Simulation summary

YTa2NbO6 (space group Cmcm), temperature: 300; Boltzmann equation in the hybrid HSE06; orientationally averaged κ_ph at T = 300 K from the BTE with HSE06 force constants 22.78 W/(m·K); lowest directional lattice thermal conductivity at 300 K from the Boltzmann transport equation with HSE06 9.54 W/(m·K); ratio of κ_L along the most conductive direction to that along the least conductive at 300 K (Boltzmann transport, HSE06) 3.09; phonon ⟨Γ/ω⟩ at 300 K (HSE06, BTE) 0.44 %; relative coherence contribution to the lattice thermal conductivity at 300 K (BTE, HSE06) 0.60 %
HoTa3O6 (space group P6322), temperature: 300; Boltzmann equation in the hybrid HSE06; orientationally averaged κ_ph at T = 300 K from the BTE with HSE06 force constants 28.29 W/(m·K); smallest principal value of the lattice thermal conductivity tensor at 300 K (HSE06) 9.01 W/(m·K); ratio of the largest to the smallest principal lattice thermal conductivity at 300 K calculated with the HSE06 hybrid functional 4.2; mean relative phonon linewidth at 300 K (HSE06) 0.5 %; relative coherence contribution to the lattice thermal conductivity at 300 K (BTE, HSE06) 1.14 %
CrRh3O6 (space group R3), temperature: 300; Boltzmann equation in the hybrid HSE06 (remark: without scattering by spins); orientationally averaged κ_ph at T = 300 K from the BTE with HSE06 force constants 64.76 W/(m·K); lowest directional lattice thermal conductivity at 300 K from the Boltzmann transport equation with HSE06 62.57 W/(m·K); ratio of κ_L along the most conductive direction to that along the least conductive at 300 K (Boltzmann transport, HSE06) 1.10
BN (space group P63mc), temperature: 300, grain: 2; Boltzmann equation in the hybrid HSE06; orientationally averaged κ_ph at T = 300 K from the BTE with HSE06 force constants 77.95 W/(m·K); phonon ⟨Γ/ω⟩ at 300 K (HSE06, BTE) 0.31 %; relative coherence contribution to the lattice thermal conductivity at 300 K (BTE, HSE06) 0.31 %; orientationally averaged lattice thermal conductivity κ_lat with grain-boundary scattering (d = 2 nm, T = 300 K, HSE06-BTE) 2.52 W/(m·K); vs experiment: BN (adamantine): thermal conductivity 760 W/(m K) (single crystal, 298 K)
Bi3CdGe3As5O24 (space group P3), temperature: 300; Boltzmann equation in the hybrid HSE06; orientationally averaged κ_ph at T = 300 K from the BTE with HSE06 force constants 5.53 W/(m·K); lowest directional lattice thermal conductivity at 300 K from the Boltzmann transport equation with HSE06 2.58 W/(m·K); ratio of κ_L along the most conductive direction to that along the least conductive at 300 K (Boltzmann transport, HSE06) 2.72; phonon ⟨Γ/ω⟩ at 300 K (HSE06, BTE) 1.23 %; relative coherence contribution to the lattice thermal conductivity at 300 K (BTE, HSE06) 9.62 %
spinel ZnGa2O4 (space group Fd-3m), temperature: 300; Boltzmann equation in the hybrid HSE06; orientationally averaged κ_ph at T = 300 K from the BTE with HSE06 force constants 23.35 W/(m·K); lowest directional lattice thermal conductivity at 300 K from the Boltzmann transport equation with HSE06 23.35 W/(m·K); ratio of κ_L along the most conductive direction to that along the least conductive at 300 K (Boltzmann transport, HSE06) 1.00; phonon ⟨Γ/ω⟩ at 300 K (HSE06, BTE) 1.59 %; relative coherence contribution to the lattice thermal conductivity at 300 K (BTE, HSE06) 3.14 %; vs experiment: thermal conductivity 22.1 W/(m K) (single crystal, 295 K, laser flash diffusivity)
Mg3BeS4 (space group I-42m), temperature: 300; Boltzmann equation in the hybrid HSE06; orientationally averaged κ_ph at T = 300 K from the BTE with HSE06 force constants 23.55 W/(m·K); smallest principal value of the lattice thermal conductivity tensor at 300 K (HSE06) 21.9 W/(m·K); ratio of κ_L along the most conductive direction to that along the least conductive at 300 K (Boltzmann transport, HSE06) 1.11; phonon ⟨Γ/ω⟩ at 300 K (HSE06, BTE) 0.61 %; relative coherence contribution to the lattice thermal conductivity at 300 K (BTE, HSE06) 0.85 %
CaV2O6 (space group C2/m), temperature: 300; Boltzmann equation in the hybrid HSE06; orientationally averaged κ_ph at T = 300 K from the BTE with HSE06 force constants 3.35 W/(m·K); lowest directional lattice thermal conductivity at 300 K from the Boltzmann transport equation with HSE06 1.80 W/(m·K); ratio of κ_L along the most conductive direction to that along the least conductive at 300 K (Boltzmann transport, HSE06) 3.00; phonon ⟨Γ/ω⟩ at 300 K (HSE06, BTE) 4.27 %; relative coherence contribution to the lattice thermal conductivity at 300 K (BTE, HSE06) 13.05 %